Computed values

Q: What does SevenNet-0 (machine-learned potential) give for MgCd₃SeTe₃ (P3m1, #156)?
A: The B_0 is 37 GPa.

Task: estimate the r2SCAN+D3(BJ) result for Ti substituting for Hg in zinc-blende HgSe (F-43m) (1 in 16) (remark: doubtful).
Answer: substitution energy E_sub -1.3 eV

Q: What does LDA give for a Mn substitutional on Cr in PdCr₂Te₄ (I4₁/amd, #141) (on 1 of 8 sublattice sites) (remark: doubtful: it includes the strain energy of another functional's geometry)?
A: The substitution energy E_sub is 0.0 eV.

Task: estimate the HSE result for LaYBi (I4/mmm).
Answer: density of states within about 0.4 eV of the Fermi energy 0.799 states/eV per atom

Task: estimate the GGA-PBEsol result for a Zn substitutional on In in CdIn₂Se₄ (I4₁/amd, #141) (on 1 of 8 sublattice sites).
Answer: density of states within about 0.4 eV of the Fermi energy 0.461 states/eV per atom

Q: What does MS-B86bl give for a Sr substitutional on Ca in CaPd₆Bi (P4/mmm, #123) (on 1 of 4 sublattice sites) (remark: doubtful: it includes the strain energy of another functional's geometry)?
A: The substitution energy E_sub is 0.8 eV.

Task: estimate the GGA-PBEsol result for ordered Sn₀.₂₅Si₀.₂₅Ge₀.₅ (P-3m1, #164).
Answer: density of states within about 0.2 eV of the Fermi energy 0.052 states/eV per atom

Task: estimate the HSE result for a neutral As vacancy (next to 4 In) in In3Ga5P5As3 (Pmm2) (32-atom cell, from the pure elements) (remark: doubtful: it includes the strain energy of another functional's geometry).
Answer: formation enthalpy 2.6 eV

Q: What does r2SCAN+rVV10 give for a Sn substitutional on Cr in Na₂ScCrO₄ (P2/m, #10) (on 1 of 4 sublattice sites)?
A: The total spin moment m_s of the cell is 8 Bohr magnetons and the maximum atom-resolved spin moment is 2.596 Bohr magnetons.

Task: estimate the HSE result for a neutral W-on-Ru antisite (next to 8 Ru, 2 Ta and 2 W) in TaWRu₆ (P4/mmm, #123) (32 atoms per supercell).
Answer: density of states within about 0.4 eV of the Fermi energy 0.795 states/eV per atom

Q: What does GGA-PBEsol give for Ta₂W (001) (I4/mmm, #139) (14.6 Å thin film)?
A: The calculated electronic band gap is 0.0 eV.

Q: What does SCAN+rVV10 give for a neutral native Cu interstitial in CuSO₃ (C2/m, #12) (30 atoms per supercell) (remark: doubtful: the moment doesn't fit the electron count, so bands are partly filled on this k-mesh)?
A: The total spin moment m_s of the cell is 0.858 Bohr magnetons and the maximum atom-resolved spin moment is 0.585 Bohr magnetons.

Task: estimate the rMS-RPBEl result for a neutral native As interstitial in Pa₃As₄ (I-43d, #220) (28 atoms per supercell).
Answer: density of states within about 0.4 eV of the Fermi energy 1.361 states/eV per atom

Task: estimate the PBE0 result for a neutral missing Ba atom in BaCoTaO₅ (C2/c, #15) (32 atoms per supercell).
Answer: calculated largest gap near E_F 2.891 eV, calculated highest occupied to lowest unoccupied eigenvalue gap 2.891 eV, total spin moment m_s of the cell 18 Bohr magnetons and maximum atom-resolved spin moment 3.162 Bohr magnetons

Task: estimate the HSE result for Tl₂CdSiTe₄ (I-42m, #121).
Answer: a 8.573 angstrom, c 7.123 angstrom, ρ 6.723 g/cm^3, ⟨d_NN⟩ 2.827 angstrom and avg. distance from Cd to its 4 NNs 2.864 angstrom
When it is measured, a = 8.412, c = 7.029 Å (powder, X-ray diffraction) and the density is 7.075 g/cm³ (tetragonal, X-ray density).

Task: estimate the GGA-PBEsol result for YCu₄Zn₂ (100) (I4/mmm, #139) (9.5 Å thin film).
Answer: work function 4.3 eV